formula, symmetry, system, functional, remark, result, measured
LiYS2 (lithium yttrium sulfide), #141, "Y_Li^× defect, 32-atom supercell", r²SCAN+rVV10, "doubtful: the moment doesn't fit the electron count, so bands are partly filled on this k-mesh", calculated largest eigenvalue gap in the neighborhood of the Fermi level 1.740 eV; calculated occupied-unoccupied gap 0.000 eV, -
Na3NpO4 (sodium neptunium oxide), #69, -, r²SCANh, doubtful, calculated largest eigenvalue gap in the neighborhood of the Fermi level 0.678 eV, -
wurtz-stannite MgCu2SiS4, -, "Rh_Cu defect, sublattice concentration 1/8", HISS, doubtful, calculated largest eigenvalue gap in the neighborhood of the Fermi level 2.833 eV, "undoped MgCu2SiS4 (Pmn21): band gap 3.2 eV (powder, UV/Vis/NIR diffuse reflectance)"
selenium monosulfide (SeS), #19, "Te_Se defect (site 2 of 2), sublattice concentration 1/16", r²SCAN+D4, -, calculated largest eigenvalue gap in the neighborhood of the Fermi level 1.344 eV; calculated occupied-unoccupied gap 1.344 eV, -